cubic MoSrO3 [Pm-3m] | DFT (r2SCAN) | mean atomic volume: 12.7 A^3/atom
tetragonal Pd4Ca2As3 [I-4m2] | anisotropic Eliashberg theory in PBEsol | Tc (aniso. Eliashberg): 2.1 K
monoclinic HfTeO5 (001) [C2/c] | r2SCAN+rVV10 | surface energy γ: 1.42 J/m2
tetragonal AlGaZnS4 [I-4] | hybrid DFT (HSE06) | theoretical band gap Eg: 4.03 eV
monoclinic TiCrLaCaO6 [P21] | r2SCAN+U | density ρ: 5.40 g cm⁻³ | energy above the lowest-energy combination of other phases: 8 meV atom⁻¹
trigonal Nb2Ba4O9 [P-3c1] | DFT (r2SCAN) | clamped-ion dielectric permittivity ε(∞): 3.96 | min. optical phonon freq. (Γ point): 41 cm⁻¹ | highest optical phonon frequency for q → 0 including the nonanalytic term: 730 cm⁻¹
MgZr(BO3)2 [R-3] | hybrid DFT (HSE06) | theoretical band gap Eg: 6.07 eV
K3Ag3As2 [R-3m] | PBEsol, with HSE06's band energies | n-type weighted mobility μn(md*/m0)^(3/2): 38 cm²/Vs | electron mobility μn parallel to c (tetragonal, trigonal or hexagonal symmetry): 29 cm²/Vs
tetragonal BeHg3Te4 [I-42m] | DFT (r2SCAN) | density ρ: 7.35 g cm⁻³ | energy above the lowest-energy combination of other phases: 18 meV atom⁻¹ | E_coh: 2.03 eV/atom
γ-CuBr [F-43m] | DFT (r2SCAN) | theoretical band gap Eg: 0.90 eV [observed: band gap 2.94 eV (cubic, 300 K, direct)]
LiNb3O8 [P21/c] | hybrid DFT (HSE06) | theoretical smallest direct band-gap energy Eg,dir: 4.69 eV [observed: band gap 3.89 eV (powder, optical absorption edge)]
monoclinic Y4CN [C2/m], spin-orbit: if heavy | DFT (r2SCAN) | electrical resistivity of a square nanowire 8 nm wide at 300 K (r2SCAN, with any SOC correction): 49.3 micro-ohm cm
breyite (CaSiO3) [P-1] | DFT (r2SCAN) | mean atomic volume: 12.5 A^3/atom [observed: volume 13.36 Å³/atom (diffraction)]
orthorhombic ScSe5 [Cmcm] | r2SCAN+D4 | net spin moment: 0.00 μB/atom
tetragonal Pd4Si [I4/m] | DFT (r2SCAN) | current spin polarisation (positive for majority spin): 0.00 % | min. plasma freq. over all directions: 5.26 eV | largest principal plasma frequency: 5.76 eV | ρλ: 10.1 10⁻¹⁶ Ω m² | ρ × λ (best axis): 9.5 10⁻¹⁶ Ω m² | ρ × λ (worst-case axis): 10.4 10⁻¹⁶ Ω m²
GaGeTe [R-3m] | DFT (r2SCAN) | ΔHf: -0.30 eV/atom
monoclinic Pd5Se2 [C2/c] | DFT (r2SCAN) | unscreened plasma frequency ωp from the r²SCAN functional: 2.71 eV | r2SCAN resistivity of a square wire of width 8 nm at 300 K: 121.7 micro-ohm cm | electrical resistivity due to phonon scattering at 77 K, calculated with Ziman's formula and the r2SCAN functional: 22.31 micro-ohm cm | Drude mean free time of electrons at 300 K from the r2SCAN functional: 6.2 fs | temperature coefficient of resistivity (TCR) due to electron-phonon scattering at 300 K, calculated with r2SCAN: 0.345 % per K | resistivity anisotropy ρ_max/ρ_min: 1.31
orthorhombic BeK2Se2 (010) [Ibam] | DFT (r2SCAN) | ionisation energy: 3.52 eV
monoclinic Zn2Mg6Ba [P2/m] | vdW-DF-cx | mean atomic volume: 25.2 A^3/atom
cubic RuMo3 [Pm-3n] | G0W0@r2SCAN | hot-electron lifetime at 2 eV (G0W0): 6.6 fs | electron IMFP at 2 eV (G0W0): 2.55 nm | electron IMFP at 5 eV (G0W0): 1.1 nm | hot-hole lifetime at 2 eV (G0W0): 8.4 fs | inelastic mean free path (IMFP) of 2 eV holes from G₀W₀: 2.2 nm
tetragonal Nb3Si [I-4] | r2SCAN, for the best-conducting or the mean polarisation (remark: above a zero of ε1 at 0.43 eV that is too damped to count) | lowest plasmon resonance energy (max-conductivity or avg. polarization): 19.94 eV
Ca2ScNbO6 [P21/c] | hybrid DFT (HSE06) | mean atomic volume: 12.1 A^3/atom
Y3CoO6 [Cmc21], gap: G0W0, wavelength: 193, period: 100, width: 30, height: 150 | Meep, on r2SCAN with the gap of VASP's G0W0@r2SCAN | WGP ER (λ = 193 nm): 10.4 dB | transmittance of the wire-grid polariser at a wavelength of 193 nm: 54 %
trigonal Hf5K4O12 [P-3m1] | hybrid DFT (HSE06) | net spin moment: 0.00 μB/atom